optB86b-vdW predicts that CaCu5-type lanthanum pentanickel has a volume per atom of 14.0 A^3/atom. Experiment gives it a volume of 14.42 Å³/atom (diffraction).
r2SCAN gives TiAg₂Cs₂S₄ (P4₂/mcm) a volume per atom of 28.1 A^3/atom. In experiments on TiAg2Cs2S4 (P42/mcm), the volume is 27.35 Å³/atom (153 K, diffraction).
r2SCAN-L gives PtMo (Pmma) a volume per atom of 15.4 A^3/atom.
revPBE gives Eu3Sb4S9 (Pnma) (remark: it relaxed far from the starting structure) a volume per atom of 26.5 A^3/atom. Experimentally, Eu3Sb4S9 (Pnma) has a volume of 24.77 Å³/atom (diffraction).
BLYP predicts that barite-type barium chromate(VI) has a volume per atom of 16.8 A^3/atom. As measured, it has a volume of 15.38 Å³/atom (diffraction).
MS2 gives Heusler TiRu₂Si a volume per atom of 13.2 A^3/atom.
vdW-DF3-opt2 predicts that euclase (BeAlSiO₅H) has a volume per atom of 8.8 A^3/atom. Experimentally, it has a volume of 8.67 Å³/atom (diffraction).
r2SCAN+rVV10 predicts that Sn₂SrSe₄ (Fdd2) (remark: it relaxed far from the starting structure) has a volume per atom of 30.0 A^3/atom. In experiments on it, the volume is 28.99 Å³/atom (293 K, diffraction).
r2SCAN+D3 gives NbN (Fm-3m) a volume per atom of 10.6 A^3/atom. Measurements on it find a volume of 10.47 Å³/atom (diffraction).
PET-OMATPES (a learned potential that was trained on r2SCAN), at its own relaxed structure and not DFT's gives Heusler GaVMn₂ (Fm3̄m) a volume per atom of 13.8 A^3/atom. In the lab, it shows a volume of 14.15 Å³/atom (diffraction).
rVV10 predicts that Cu₂BaGeS₄ (P3₁21) has a volume per atom of 22.4 A^3/atom. When Cu2BaGeS4 (P31) is measured, the volume is 21.65 Å³/atom (diffraction).
r2SCAN predicts that GaMnFe₂ (Fm3̄m) has a volume per atom of 12.8 A^3/atom.
HSE06 predicts that ZnLi₂Ge (F4̄3m) has a volume per atom of 14.3 A^3/atom. Experimentally, ZnLi2Ge (F-43m) has a volume of 14.28 Å³/atom (diffraction).
LDA gives CeTl₂P₂S₇ (P2₁/c) a volume per atom of 23.1 A^3/atom. Experiment gives CeTl2P2S7 (P21/c) a volume of 25.06 Å³/atom (175 K, diffraction).
optB88-vdW predicts that zircon-type lutetium orthophosphate has a volume per atom of 11.7 A^3/atom. As measured, LuPO4 (I41/amd) has a volume of 11.45 Å³/atom (diffraction).
BLYP gives ZnEu₂BaO₅ (Pnma) a volume per atom of 15.5 A^3/atom. In experiments on ZnEu2BaO5 (Pnma), the volume is 14.48 Å³/atom (diffraction).